According to r²SCAN, Cd5SeTe4 in I-4m2 has a Debye temperature derived from elastic moduli of 164.2 K. According to PET-OMat-S (machine-learned potential), L10 FePt (remark: not the ground state) has a volume per atom of 14.0 A^3/atom. Measurements on it find a volume of 13.70 Å³/atom (diffraction). At the HSE06+D3 level, C6H16Al2Cl4N2 in #2 (-0.5% uniaxial strain along [010]) shows an a of 6.762 Å, a unit cell dimension b of 7.290 Å, a cell length c of 8.119 Å, a density of 1.514 g/cm³, an average nearest-neighbor distance of 1.309 Å and a shortest bond length from Cl to its first coordination sphere of 2.112 Å. According to GGA-PBEsol, Pb2Pd2Nd in #139 (remark: not the ground state) has a volume per atom of 24.1 A^3/atom. At the GGA-PBEsol level, Gd2MnIr4As3 in P-4m2 shows a density of 13.18 g/cm³, an average nearest-neighbor distance of 2.559 Å, an a of 4.108 Å, a cell length c of 10.18 Å and an average Gd-site bond length (16 nearest neighbors) of 3.204 Å. According to r²SCAN, SnGaO3 in #162 (on the lattice of AlSnO3) has a mh* (harmonic average over directions) of 0.820 m0, a GH of 33.45 GPa, a polycrystalline Young's modulus (Hill) of 93.20 GPa, an elastic constant C11 of 262.0 GPa and an elastic constant C12 of 122.3 GPa. At the optB88-vdW level, In2Ga2P3As in #119 (remark: doubtful: it includes the strain energy of another functional's geometry) shows a ΔHf of -0.26 eV atom⁻¹. According to rVV10, TaMnSe3 in #11 has a density of 7.376 g/cm³, an average nearest-neighbor distance of 2.540 Å, an a of 7.013 Å, a unit cell dimension b of 3.457 Å, a cell length c of 9.364 Å and a cell angle beta (conventional cell) of 110.3 °.